Calculated properties

formula & symmetry & observed & theory & volume [Å³ per atom] \\
\hline
TlCrSe$_2$ & R$\bar{3}$m & - & r²SCAN & 24 \\
Ti$_4$O$_5$ & I4/m & - & r²SCAN & 10 \\
Ba2Ti2SiO8 & Pc & - & PBE0 & 16 \\
LiAuSn & Pnma & LiAuSn (P63/mmc): volume = 19.01 Å³/atom (diffraction) & r²SCAN & 19 \\
tetragonal Cs2CuHCl6 & I4/mmm & - & r²SCAN+rVV10 & 26 \\
iron(III) selenide & Cc & - & r²SCAN & 24 \\
PtGeTe$_3$ & R3m & - & optB86b-vdW & 26 \\
KLiO & P6$_3$/mmc & - & GGA-PBE & 14 \\
KNaO & P$\bar{6}$2m & - & r²SCAN & 16 \\
pilsenite (Bi$_4$Te$_3$) & - & volume = 34.22 Å³/atom (diffraction) & rev-vdW-DF2 & 36 \\
KCuTe$_2$ & I4/mmm & - & r²SCAN+rVV10 & 29 \\
NH$_4$GaH$_3$Br & P6$_3$mc & - & HSE06+D3 & 14 \\
KLi$_2$ThP$_2$ & P$\bar{3}$m1 & - & r²SCAN+rVV10 & 27 \\
Tc$_5$ZnGa$_3$Si$_6$ & Cm & - & r²SCAN & 13 \\
NbPtGe & Pnma & - & r²SCAN & 16 \\
CaGaF$_5$ & C2/c & - & r²SCAN+rVV10 & 14 \\
Li$_4$Cd$_5$As$_5$ & R3m & - & r²SCAN & 22 \\
Os$_2$HfSn & Fm$\bar{3}$m & - & GGA-PBE & 17 \\
chromium oxybromide & Pmmn & volume = 17.40 Å³/atom (diffraction) & r²SCAN+rVV10 & 17 \\
BaHf$_2$O$_5$ & Cmmm & - & r²SCAN & 14 \\
Sn$_4$Br$_7$Cl & Pm & - & r²SCAN+rVV10 & 30 \\
Ta$_2$MoH$_2$ & Imm2 & - & r²SCAN & 11 \\
Sr2Mg(BO3)2 & R-3m & Sr2Mg(BO3)2 (C2/m): volume = 11.35 Å³/atom (113 K, diffraction) & r²SCAN & 11 \\
K$_3$Cd$_2$ZnSb$_3$ & Cmcm & - & r²SCAN+rVV10 & 33 \\
K$_2$CaSnCl$_6$ & Fm$\bar{3}$m & - & r²SCAN+rVV10 & 32 \\
strontium bromate & Fdd2 & - & r²SCAN+rVV10 & 16 \\
lead orthovanadate & P$\bar{1}$ & Pb3V2O8 (R-3m): volume = 16.27 Å³/atom (diffraction) & r²SCAN & 15 \\
CsNbWO$_6$ & P4$_1$ & - & BEEF-vdW & 16 \\
Sr$_2$H$_2$Se & I4/mmm & - & r²SCAN & 20 \\
GaSeCl & P3m1 & - & HSE06+D3 & 25 \\
K$_2$HI$_2$O$_6$Cl & Pca2$_1$ & - & r²SCAN & 18 \\
NaAsS$_2$ & P2$_1$/c & volume = 23.00 Å³/atom (diffraction) & r²SCAN+rVV10 & 23 \\